Compound & Symmetry & System & Functional & Remark & Result & observed \\
\hline
Cd4TeSe3 & R3m & - & Boltzmann equation in r2SCAN+rVV10 & - & off-diagonal fraction κ$_{OD}$/κ$_{L}$ at 300 K (BTE, r2SCAN) 4.00 %; max-to-min anisotropy ratio of the phonon thermal conductivity at 300 K from r²SCAN BTE calculations 1.08; lattice thermal conductivity along the least conductive direction at 300 K (BTE, r2SCAN) 3.41 W/m-K; average phonon linewidth-to-frequency ratio at 300 K from the Boltzmann transport equation with r2SCAN 3.00 %; r2SCAN BTE lattice thermal conductivity at 300 K, averaged over x, y and z 3.60 W/m-K; average lattice thermal conductivity at 300 K for a grain size of 20 nm (r2SCAN+rVV10) 1.23 W/m-K & - \\
GdMoO$_{4}$Cl & C2/m & - & r2SCAN+U & the magnetic order is undecided & net magnetic moment μ 0.00 μ_B/atom & - \\
double perovskite Ba$_{2}$NiMoO$_{6}$ & - & transition: Néel & r2SCAN+U fit to orders, Monte Carlo & - & Néel temperature from energy mapping 37 K & Néel temperature 64.3 K (for Ni, of the Ni moments, by neutron diffraction, on a powder) \\
NpPu$_{6}$O$_{12}$ & R-3 & - & DFT-r2SCAN & - & largest atomic magnetic moment 4.10 μB; μ_0M_s 1.26 T; unsigned degree of spin polarisation at E$_{F}$ 100 %; energy of the lowest non-ferromagnetic order relative to the ferromagnetic state 10 meV per magnetic atom & - \\
A15 Nb$_{3}$Bi & - & - & DFT-r2SCAN & - & CIELAB a* − b* -5.1 & - \\
Ca2ZnO3 & Cmcm & - & DFT-r2SCAN & - & calculated density 3.68 g/cm^3; cohesive energy E$_{c}$ 4.94 eV atom⁻¹ & - \\
warwickite-type MgScO(BO$_{3}$) & - & gap: G0W0, wavelength: 589, thickness: 500 & r2SCAN with independent particles and G0W0's gap, at long wavelengths & - & zero-frequency IPA refractive index n(0) 1.71; long-wavelength birefringence in the independent-particle approximation 0.014 & - \\
orthorhombic PdSe2 & Pbca & - & HSE06+D3 & - & calculated bandgap 0.47 eV & band gap 0.4 eV (thermal gap) \\